Calculated properties

TASK gives Mg4CdSnS6 (No. 10) (at the lattice parameters of Mg4CdZnS6) a CBM effective mass of 0.38 m_e. PET-OMat-S (machine-learned potential) gives Au4Ag3CdIn (No. 2) (P-1 site ordering, fraction of unlike pairs = 100%) an enthalpy of formation of -0.1 eV atom⁻¹. r2SCAN+D3(BJ) gives Mo2PtS6 (C2/m) (at 6 GPa) a cell parameter a of 14.75 angstrom, a unit-cell parameter b of 3.271 angstrom, a cell parameter along the c axis of 6.593 angstrom, a mass density of 6.225 g/cm3, an average nearest-neighbour interatomic distance of 2.358 angstrom and an avg. NN distance at the Mo site (6 neighbors) of 2.418 angstrom. optPBE-vdW predicts that Ag8SbP2 (C2/m) (on the lattice of Pd8SbP2) has an electronic density of states near the Fermi level (within about 0.4 eV) of 0.251 states/eV per atom. LDA predicts that Sr2IrO4 (P4/mmm) has a max. atomic spin moment ms of 1.436 Bohr magnetons. When Sr2IrO4 (tetragonal layered perovskite, I41/acd) is measured, the ordered moment is 0.36 μB (single crystal, for Ir, single-crystal neutron scattering). PET-OMat-S (machine-learned potential) predicts that CePt (No. 166) has an enthalpy of formation of -0.4 eV atom⁻¹. As measured, CePt (Cmcm) has a formation enthalpy of -207.6 kJ/mol (298 K, high temperature calorimetry). LDA (VWN) gives MnSe (manganese selenide) (No. 164) (remark: not the ground state) an electronic density of states near the Fermi level (within about 0.2 eV) of 0.810 states/eV per atom, a mean carrier speed at the Fermi energy of 2.902 10⁵ m/s, a spin polarisation in the vicinity of the Fermi level of 30.14 % and a max. atomic spin moment ms of 2.137 Bohr magnetons. r²SCAN predicts that Sr3Al2O6 (tristrontium aluminate) (No. 139) (ε_biax = +2.4% in the (100) plane) has an orientationally averaged effective hole mass (harmonic average) of 1.106 m_e, an E_strained − E_unstrained of 7.635 meV atom⁻¹ and a half-trace of the in-plane stress tensor (compression negative) of 3.940 GPa. EAM (force field) gives Ti5Pt4Au (No. 123) a modulus of rigidity (Hill average) of 31.75 GPa, a VRH Young's modulus of 88.80 GPa, an elastic stiffness constant C11 of 197.3 GPa, an elastic stiffness constant C12 of 96.24 GPa, an elastic stiffness constant C13 of 137.3 GPa and an elastic stiffness constant C33 of 181.8 GPa. LDA predicts that SnPtS4 (No. 156) (ε_biax = -2% in the (0001) plane) has an orientationally averaged effective hole mass (harmonic average) of 1.321 m_e. PBEsol+D3 gives ordered Cd0.5Zn0.5Se (No. 156) (ε_biax = -3.6% in the (0001) plane) an atomic volume of 24 Å3/atom. LDA (VWN) predicts that GaAlPAs (P3m1) (+3% biaxial strain in the (0001) plane, other dimensions held) has a CBM effective mass of 0.06 m_e. r²SCAN gives Hf12Te3S (P1) (+3.6% biaxial strain in the (001) plane) (remark: doubtful) an E_strained − E_unstrained of 36.07 meV atom⁻¹. HISS gives Hf2NbNi4Ge4 (Immm) an electronic density of states near the Fermi level (within about 0.4 eV) of 0.304 states/eV per atom. HLE16 predicts that ScNbO4 (scandium niobate) (No. 65) (+0.8% [100] uniaxial strain) has a CBM effective mass of 0.94 m_e. PET-MAD-S 1.6 (machine-learned potential) gives KBrF6 (potassium hexafluorobromate) (No. 166) an enthalpy of formation of -1.6 eV atom⁻¹. LAK predicts that RbK4LiAs2 (No. 166) (remark: doubtful) has an orientationally averaged effective hole mass (harmonic average) of 1.772 m_e. HSE06 gives SiO2 (silica) (No. 9) ((001)-plane biaxial strain: +1.5%, cell clamped out of plane) (remark: doubtful) an orientationally averaged effective hole mass (harmonic average) of 2.071 m_e. RPA@r2SCAN gives ordered Ta0.5Nb0.5W (No. 225) an enthalpy of formation of -0.1 eV atom⁻¹. PBEsol gives InSiO3 (No. 162) (-3% [1-100] uniaxial strain) an orientationally averaged effective hole mass (harmonic average) of 0.954 m_e, an E_strained − E_unstrained of 7.379 meV atom⁻¹ and a uniaxial stress σ (positive in tension) of -5.630 GPa. r²SCAN predicts that Pb5Se2S2Te (No. 71) (remark: doubtful) has a CBM effective mass of 0.18 m_e. LDA gives ZrTi2MoN4 (R3m) (remark: doubtful: it includes the strain energy of another functional's geometry) an enthalpy of formation of -1.8 eV atom⁻¹. PBEsol gives Ti2SnP (No. 194) an atomic volume of 18 Å3/atom. r2SCAN+rVV10 predicts that C6H16Cu2N2O12 (No. 2) (under 1 GPa pressure) has an atomic volume of 8 Å3/atom. Measurements on C6H16Cu2N2O12 (P-1) at ambient pressure find a volume of 9.22 Å³/atom (293 K, diffraction). MACE-MPA-0 (machine-learned potential) gives CuAgSb2O4 (No. 1) a modulus of rigidity (Hill average) of 14.74 GPa, a VRH Young's modulus of 40.12 GPa, a Poisson's ratio (Hill) of 0.360, a vL (polycrystal) of 3.442 km/s, a polycrystalline transverse sound velocity of 1.608 km/s and a Debye temperature ΘD from the average sound velocity of 207.9 K. PET-MAD-S 1.6 (machine-learned potential) gives InAl3P3Sb (No. 25) a modulus of rigidity (Hill average) of 35.56 GPa, a VRH Young's modulus of 90.69 GPa, a Poisson's ratio (Hill) of 0.275, a Vickers hardness (empirical model) of 5.370 GPa, a vL (polycrystal) of 5.662 km/s and a polycrystalline transverse sound velocity of 3.154 km/s. HSE06+D3(BJ) predicts that HfVSn2S8 (P3m1) (no spin) has an electronic density of states near the Fermi level (within about 0.4 eV) of 0.190 states/eV per atom and a relative energy vs. FM start of 801.1 meV per V atom. PET-MAD-S 1.6 (machine-learned potential) predicts that Sr3MoS6 (No. 14) has an atomic volume of 25 Å3/atom. PBEsol gives RbMoTeO6 (P312) an electronic density of states near the Fermi level (within about 0.4 eV) of 0.170 states/eV per atom. r²SCAN gives Mo2ZnC (No. 160) a mass density of 8.506 g/cm3, an average nearest-neighbour interatomic distance of 2.273 angstrom, a cell parameter a of 3.001 angstrom, a cell parameter along the c axis of 20.22 angstrom and an avg. NN distance at the Zn site (13 neighbors) of 2.928 angstrom. r2SCAN+D3(BJ) predicts that CsSbN2 (Fd-3m) (at 2 GPa) has an atomic volume of 21 Å3/atom. rigid-ion Morse (force field) predicts that rutile SnO2 (P42/mnm) (-2.25% biaxial strain in the (100) plane, other dimensions held) has an E_strained − E_unstrained of 19.61 meV atom⁻¹ and a half-trace of the in-plane stress tensor (compression negative) of -12.27 GPa.